Computed values

CaLa₂CrO₆ (R3̄, No. 148) was studied in PBEsol+U, where its net magnetic moment μ equals 0.20 μ_B/atom.

Within HSE03, Cr₂F₅ (C2/c, No. 15) (spins antiparallel between neighbouring (001) planes) is found to have a net magnetic moment μ of 0.00 μ_B/atom.

Within DFT (PBE), CdMn2ZnTe4 (Cm) (+1% biaxial strain in the (001) plane) is found to have a net magnetic moment μ of 1.25 μ_B/atom.

A sheet of CuCl2 was studied in WC (remark: doubtful), where its net magnetic moment μ equals 0.04 μ_B/atom.

Within HSE06 hybrid DFT, Y₂Mn₂S₇ (Fd3̄m, No. 227) (FM) is found to have a net magnetic moment μ of 0.55 μ_B/atom.

Na₈Ag₆Ni₂O₉ (P3̄, No. 147) was studied in PBE+U, where its net magnetic moment μ equals 0.16 μ_B/atom.

A sheet of V₂Se₃Te (both in-plane lattice constants changed by -2.4%) was studied in HSE06 hybrid DFT, where its net magnetic moment μ equals 0.33 μ_B/atom.

Within AM05, Mn2NCl (P3m1) is found to have a net magnetic moment μ of 0.70 μ_B/atom.

MnVF₅ (C2/c, No. 15) was studied in r2SCAN meta-GGA, where its net magnetic moment μ equals 1.00 μ_B/atom.

Mn₂SbAs (P6̄m2, No. 187) was studied in DFT (PBE), where its net magnetic moment μ equals 1.50 μ_B/atom.

Within DFT (PBEsol), Sr2RuNbO6 (P4/mbm) is found to have a net magnetic moment μ of 0.11 μ_B/atom.

Within r2SCAN meta-GGA, La₃Ni₅HfO₁₄ (P321, No. 150) is found to have a net magnetic moment μ of 0.13 μ_B/atom.

Within r2SCAN meta-GGA, FeCoPtNi (P2/m, No. 10) is found to have a net magnetic moment μ of 1.47 μ_B/atom. In the lab, FeCoPtNi (alloy, Fm-3m) shows a saturation moment per atom of 1.452 μB (50 K, isothermal magnetization).

HfCoNiSi2 (F222) (I-4m2 order) was studied in DFT (PBE), where its net magnetic moment μ equals 0.07 μ_B/atom.

Within WC, L12 Ni₃Pt (Pm3̄m, No. 221) is found to have a net magnetic moment μ of 0.59 μ_B/atom. In experiments on it, the saturation moment per atom is 0.415 μB (Cu3Au type, 0 K, ordered state).

CoAu2Cu (C2/m) (at 3 GPa) was studied in r2SCAN meta-GGA, where its net magnetic moment μ equals 0.50 μ_B/atom.

Within DFT (PBE), Fe₃Co₂Ni (P4/mmm, No. 123) (ε_biax = -1% in the (100) plane) (remark: doubtful) is found to have a net magnetic moment μ of 2.08 μ_B/atom.

Within DFT (PBE), CoCuAl2 (P4/mmm) (+3% uniaxial strain along [001]) is found to have a net magnetic moment μ of 0.11 μ_B/atom.

Within DFT (PBE), CoAg (P6̄m2, No. 187) is found to have a net magnetic moment μ of 0.86 μ_B/atom.

Within DFT (PBEsol), Y2MnFeO6 (P-6m2) (remark: not the ground state) is found to have a net magnetic moment μ of 0.82 μ_B/atom.

Cr2AlNbSe6 (R3) was studied in DFT (PBE), where its net magnetic moment μ equals 0.40 μ_B/atom.

Within DFT (PBE), FeNi2 (Cmmm) (+1.5% biaxial strain in the (100) plane) is found to have a net magnetic moment μ of 1.34 μ_B/atom. When unstrained FeNi2 (alloy, Fm-3m) is measured, the saturation moment per atom is 1.444 μB (2 K, SQUID).

Within DFT (PBEsol), BaSrHfRuO₆ (F4̄3m, No. 216) is found to have a net magnetic moment μ of 0.20 μ_B/atom.

TbCoGa₅ (P4/mmm, No. 123) was studied in DFT (PBE), where its net magnetic moment μ equals 0.82 μ_B/atom.

Within DFT-LDA, Na₄MnSiF₁₂ (R3̄m, No. 166) is found to have a net magnetic moment μ of 0.17 μ_B/atom.

Within DFT (PBEsol), MoFeB2 (Pmc21) is found to have a net magnetic moment μ of 0.36 μ_B/atom.

Within DFT-LDA, MnTe₂ (Pa3̄, No. 205) (at the lattice parameters of RuTe₂) is found to have a net magnetic moment μ of 0.84 μ_B/atom.

ThCr2Si2-type BaCo₂As₂ was studied in AM05, where its net magnetic moment μ equals 0.21 μ_B/atom.

KCrO₂ (C2/m, No. 12) was studied in rSCAN, where its net magnetic moment μ equals 0.00 μ_B/atom.

Within DFT (PBEsol), Fe2In (Cmmm) (remark: not the ground state) is found to have a net magnetic moment μ of 0.00 μ_B/atom.

rhombohedral LaFeO3 (R-3c) (spins alternating (0001) planes) was studied in WC, where its net magnetic moment μ equals 0.00 μ_B/atom. When LaFeO3 (orthorhombic perovskite, Pnma) is measured, the saturation moment per atom is 0.0088 μB (single crystal, in a saturating field, weak ferromagnetic moment of canted antiferromagnet, bulk).

ZrFe₆Ge₆ (P6/mmm, No. 191) was studied in DFT (PBE), where its net magnetic moment μ equals 0.86 μ_B/atom.